Simulation summary

PBEsol run on GeSi7 (Cm), at 1 GPa finished: volume = 20.1 Å³/atom
PBEsol run on YbSi (Cmcm), +0.8% uniaxial strain along [100] finished: volume = 22.4 Å³/atom
PET-OMat-S (machine-learned potential) run on NbWAl6 (P4/mmm), at 12 GPa finished: volume = 14.4 Å³/atom
PBE run on TaWN2 (Pmm2), +3% biaxial strain in the (010) plane finished: volume = 11.1 Å³/atom
PBEsol run on VSi (Fm-3m) finished: volume = 14.2 Å³/atom
MACE-MPA-0 (machine-learned potential) run on Mn4SeTe3 (P-6m2) finished: volume = 22.9 Å³/atom
PBEsol run on HfTiNbN3 (Cmcm) finished: volume = 10.5 Å³/atom
SevenNet-0 (machine-learned potential) run on HfZrVO6 (P3m1) finished: volume = 10.5 Å³/atom
PBE run on HfMoO5 (Pm) finished: volume = 14.0 Å³/atom
PBEsol run on Ti3N2O3 (Cmc2_1) finished: volume = 11.4 Å³/atom
PET-OMAD-S (machine-learned potential) run on 3C-germanium carbide, -1.5% biaxial strain in the (110) plane finished: volume = 11.6 Å³/atom
PBEsol run on Cr3GeP (P-42_1m) finished: volume = 13.5 Å³/atom
PBEsol run on lithium aluminum disulfide (LiAlS2) (R3m) finished: volume = 19.5 Å³/atom
PET-OMat-S (machine-learned potential) run on MnAgGe (I4/mmm) finished: volume = 16.8 Å³/atom
PBE run on niobium dioxide (NbO2) (Fm-3m), at 6 GPa finished: volume = 10.3 Å³/atom [lab value: NbO2 (I41/a) at ambient pressure: volume 11.71 Å³/atom (diffraction)]
PBE+D3 run on In2GaAlSb4 (P-4m2) finished: volume = 32.7 Å³/atom
MACE-MPA-0+D3(BJ) (machine-learned potential) run on silicon dioxide (SiO2) (C2) finished: volume = 17.2 Å³/atom [lab value: SiO2 (P3121): volume 12.56 Å³/atom (diffraction)]
LDA run on HfWO4 (P2_1) finished: volume = 10.5 Å³/atom
vdW-DF-C09 run on Al2Sn2O7 (C2/m) (remark: doubtful: it relaxed to a cell whose proportions differ from the given one's by over 8%) finished: volume = 12.8 Å³/atom
PBEsol run on GaAl2As3 (Imm2), at 3 GPa finished: volume = 22.0 Å³/atom
LDA run on NbTi3C4 (R-3m) finished: volume = 10.0 Å³/atom
PET-OMat-S (machine-learned potential) run on ZrTi2N3 (P-3m1), at 7.5 GPa finished: volume = 10.2 Å³/atom
SevenNet-l3i5 (machine-learned potential) run on gadolinium tantalate (GdTaO4) (P2/c), +1.5% biaxial strain in the (100) plane finished: volume = 13.2 Å³/atom [lab value: unstrained GdTaO4 (P2/c): volume 12.61 Å³/atom (diffraction)]
SevenNet-0 (machine-learned potential) run on body-centered cubic sodium finished: volume = 37.2 Å³/atom [lab value: volume 37.71 Å³/atom (5 K, diffraction)]
LDA run on body-centered cubic niobium metal finished: volume = 17.1 Å³/atom [lab value: volume 18.56 Å³/atom (diffraction)]
LDA run on TiCo (P4/nmm) finished: volume = 12.7 Å³/atom
TPSS run on L12 Cu3Ag (Pm-3m), -2% biaxial strain in the (001) plane finished: volume = 12.7 Å³/atom
PBEsol run on CuAl5Se8 (F-43m) finished: volume = 20.7 Å³/atom
PBEsol run on BaFe2PbO6 (P4/mmm) finished: volume = 11.5 Å³/atom
SevenNet-0 (machine-learned potential) run on Rb4Pd3Ni3S8 (C2) finished: volume = 24.8 Å³/atom
PBE run on HfO2 (Pca21), +3% biaxial strain in the (001) plane finished: volume = 11.9 Å³/atom [lab value: unstrained HfO2 (P21/c): volume 11.53 Å³/atom (diffraction)]
PBE run on alpha-titanium finished: volume = 17.4 Å³/atom [lab value: volume 17.64 Å³/atom (diffraction)]